First-principles data

[DFT (LDA)] tetragonal Li2CdSiSe4 in #82, +1.2% isotropic strain within the (001) plane: electron effective mass = 0.23 m_0
[DFT-PBE] paraelectric lithium metaniobate in #167, at a pressure of 10 GPa: unit cell dimension a = 5.122 angstrom, unit-cell parameter c = 13.51 angstrom, theoretical density = 4.798 g/cc, average nearest-neighbor distance ⟨dNN⟩ = 1.915 angstrom, min. Nb–1NN distance = 1.973 angstrom, distance from Nb to its farthest first-shell neighbor = 1.973 angstrom; vs lab value: LiNbO3 (R-3c) at ambient pressure: a = 5.138, c = 13.499 Å (diffraction); LiNbO3 (trigonal, R3c) at ambient pressure: density = 4.64 g/cm³ (X-ray density)
[DFT-PBE] B2 CoAl in Pm-3m, +0.5% biaxial strain in the (110) plane: lowest optical phonon frequency at Γ (imaginary shown as negative) = 316.7 cm-1
[AM05] trigonal ZnSiN2 (zinc silicon nitride) in #156: mh* (harmonic average over directions) = 0.678 m_0, G_VRH = 94.78 GPa, VRH Young's modulus = 241.4 GPa, elastic stiffness coefficient c11 = 321.0 GPa, elastic stiffness coefficient c12 = 126.1 GPa
[DFT-PBE] cubic perovskite potassium metaniobate, uniaxial [111] strain of -2.4% (remark: doubtful): mh* (harmonic average over directions) = 1.530 m_0
[DFT-PBE] tetragonal PbTi2SnSe6 in #123: V/N = 25.2 Å³ per atom
[DFT (LDA)] monoclinic Sb6S2Se3Te4 in #8 (remark: doubtful: it includes the strain energy of another functional's geometry): formation energy from the elements = -0.20 eV atom⁻¹
[SevenNet-l3i5 (machine-learned potential)] rhombohedral Y4AlN5 in #166: lowest optical phonon frequency at Γ (imaginary shown as negative) = 80.25 cm-1
[DFT (LDA)] rhombohedral PdPtSe2 in #160: V/N = 18.6 Å³ per atom
[MACE-MPA-0 (machine-learned potential)] trigonal AsGaN2 in #156, using the InGaN2 cell parameters (remark: without LO-TO splitting): ω_max(Γ) = 534 cm-1
[vdW-DF2] anatase-type SnO2 in I41/amd: electron effective mass = 0.14 m_0; vs lab value: SnO2 (P42/mnm): electron mass = 0.3 m_e (density-of-states)
[DFT-PBE] HfZrRuN3 in P-3m1: average DOS within approximately ±0.4 eV of the Fermi level = 0.222 states/eV per atom
[PET-MAD-S 1.6 (machine-learned potential)] tetragonal Ga3As2Sb in #119: G_VRH = 37.29 GPa, VRH Young's modulus = 92.18 GPa, elastic stiffness coefficient c11 = 114.2 GPa, elastic stiffness coefficient c12 = 19.76 GPa, elastic stiffness coefficient c13 = 40.84 GPa, elastic stiffness coefficient c33 = 92.41 GPa
[PET-OMat-S (machine-learned potential)] rhombohedral Cd2AsI in #166, +2% isotropic strain within the (10-10) plane: V/N = 28.6 Å³ per atom
[rev-vdW-DF2] hexagonal TaMoSe4 in #187, uniaxial [11-20] strain of -0.8%: V/N = 21.2 Å³ per atom
[DFT-PBEsol] CaTiAsBr in Pmm2: net magnetic moment μ = 0.44 μ_B/atom